DFT results

| crystal | symmetry | system | experiment | theory | remark | result |
|---|---|---|---|---|---|---|
| ZrAlB4 (zirconium aluminum boride) | Pmmm | (001) biaxial strain, ε = +1% | - | PET-MAD-S 1.6 (machine-learned potential) | - | mean atomic volume 10 A^3/atom |
| Mo-Ru compound MoRu11 | R32 | uniaxial strain ε = -1% along [1-100] | - | GFN1-xTB (tight binding) | - | strain energy E_s 1.397 meV atom⁻¹; axial stress under uniaxial loading (tensile positive) -3.350 GPa |
| ordered In0.25Ga0.75N | Pm | uniaxial strain ε = +2% along [010] | In0.25Ga0.75N (alloy, P63mc): band gap = 2.55 eV (film, 105 nm, 295 K, optical transmission) | PBE+D3(BJ) | - | calculated E_g^dir 0.875 eV |
| Ca2WTeO8 | I-4 | - | - | HSE06@PBE | - | calculated E_g^dir 4.835 eV |
| MgZnPI | P3m1 | at 8 gigapascals | - | GW (G0W0@PBE) | - | calculated electronic band gap 2.2 eV |
| Li4TeO5 | P-1 | (010) biaxial strain, ε = -3% | - | PBE0@PBE | - | calculated E_g^dir 5.707 eV |
| indium oxyfluoride (InOF) | Fddd | - | - | DFT-PBEsol | - | distance from fluorine to the furthest atom in its first coordination sphere 2.137 Å |
| TiPtSiP | P4/nmm | - | - | DFT-PBE | - | mean density of states in a window of roughly ±0.2 eV centred on E_F 0.473 states/eV per atom |
| TaWTe4 (tantalum tungsten telluride) | - | sheet, biaxial in-plane strain ε = +2% | - | LDA+SOC | - | calculated electronic band gap 0.0 eV |
| Pb2HgGa2O6 (lead mercury gallium oxide) | R-3m | - | - | MACE-MPA-0 (machine-learned potential) | - | K_0 45 GPa |
| Tl2InGaSe4 | I-42m | - | - | DFT-PBEsol | - | heat of formation -0.5 eV atom⁻¹ |
| TiNbSi2 | Immm | -2.4% uniaxial strain along [010] | - | DFT-PBEsol | - | a-axis lattice constant 3.550 Å; unit-cell parameter b 4.371 Å; length of lattice vector c 7.563 Å; mass density 5.573 g/cm3; mean nearest-neighbour (NN) spacing 2.583 Å; minimum distance from Nb to its nearest neighbors 2.615 Å |
| WTiV2O8 | Pm | +3.6% shear strain between [010] and [001] | - | DFT-PBE | - | mean density of states in a window of roughly ±0.4 eV centred on E_F 0.388 states/eV per atom; spin polarization near the Fermi level 69.42 %; largest local magnetic moment (spin contribution) 1.543 μB; strain energy E_s 4.522 meV atom⁻¹; σ_shear 3.752 GPa |
| AlGaSe2Te | R3m | fixed SbGaSe2Te cell | - | PBE+D3(BJ) | - | D(E_F) 0.336 states/eV per atom |
| ReTaAs3 (rhenium tantalum arsenide) | Cm | (100) biaxial strain, ε = +1% | - | DFT-PBEsol | - | distance from tantalum to the furthest atom in its first coordination sphere 3.311 Å; relative change in the (100) interplanar spacing -0.502 % |
| B20 manganese monosilicide | - | uniaxial strain ε = -1.6% along [111] | - | DFT (LDA) | doubtful | mean density of states in a window of roughly ±0.2 eV centred on E_F 0.976 states/eV per atom |
| Mn2NCl | P3m1 | (0001) biaxial strain, ε = -1.2% | - | DFT-PBE | - | a-axis lattice constant 3.135 Å; length of lattice vector c 6.146 Å; mass density 5.058 g/cm3; mean nearest-neighbour (NN) spacing 1.988 Å; minimum distance from Cl to its nearest neighbors 2.444 Å; distance from chlorine to the furthest atom in its first coordination sphere 2.477 Å |
| GaAlAs2 | P3m1 | - | - | DFT-PBEsol | - | lowest zone-center optical phonon frequency (negative if imaginary) 52.09 cm^-1 |
| PbZrO3 | Amm2 | +1.6% biaxial strain in the (010) plane | - | DFT-r2SCAN | - | calculated E_g^dir 3.355 eV |
| Mn3TlTe3 | P63/m | - | - | SevenNet-l3i5 (machine-learned potential) | - | heat of formation -0.2 eV atom⁻¹ |
| gamma-ferrous orthosilicate | - | (001) biaxial strain, ε_∥ = +3%, ε_⊥ = 0 | unstrained Fe2SiO4 (Pnma): ordered moment = 4.4 μB (single crystal, for Fe, single-crystal neutron diffraction) | DFT-PBE | - | mean density of states in a window of roughly ±0.4 eV centred on E_F 0.463 states/eV per atom; spin polarization near the Fermi level -99.97 %; largest local magnetic moment (spin contribution) 3.596 μB; mean in-plane normal stress in the tension-positive convention 10.70 GPa |
| sinoite (disilicon dinitride oxide) | - | uniaxial strain ε = +1% along [100] | - | HSE06@PBE | - | calculated E_g^dir 6.308 eV |
| tetragonal perovskite BTO | - | - | smallest direct gap = 3.05 eV (tetragonal, single crystal, 298 K, from k^2 extrapolation, optical absorption edge) | PBE0 | - | calculated E_g^dir 4.478 eV |
| hexagonal GST-147 | P-3m1 | - | a = 4.21, c = 23.65 Å (hexagonal), density = 6.503 g/cm³ (trigonal, calculated from lattice parameters) | rVV10 | - | a-axis lattice constant 4.378 Å; length of lattice vector c 23.94 Å; mass density 6.071 g/cm3; mean nearest-neighbour (NN) spacing 3.073 Å; minimum distance from Sb to its nearest neighbors 3.057 Å; distance from antimony to the furthest atom in its first coordination sphere 3.248 Å |
| ScZnAlO4 (scandium zinc aluminum oxide) | R3m | - | - | SCAN | - | CBM effective mass 0.42 mₑ |
| ordered GeS0.25Se0.75 | Pm | - | - | rev-vdW-DF2 | - | heat of formation -0.3 eV atom⁻¹ |
| ordered Ba0.5Sr0.5ZrS3 | P-6m2 | - | - | optB88-vdW | - | mean atomic volume 25 A^3/atom |
| SrGaAl2Si (strontium gallium aluminum silicide) | P-3m1 | uniaxial strain ε = +2% along [1-100] | - | PBEsol+D3(BJ) | - | mean atomic volume 22 A^3/atom |
| quartz-type germania | - | - | volume = 13.53 Å³/atom (diffraction) | rigid-ion Morse (force field) | - | mean atomic volume 17 A^3/atom |
| Ag-Cu-In compound AgCu2In | F-43m | - | - | optB88-vdW | - | heat of formation 0.1 eV atom⁻¹ |
| GaScBN3 | P3m1 | - | - | PET-OMAD-S (machine-learned potential) | - | mean atomic volume 10 A^3/atom |
| Ga5AlP6 (gallium aluminum phosphide) | Pm | (001) biaxial strain, ε = +1.5% | - | DFT-PBEsol | doubtful | CBM effective mass 0.19 mₑ |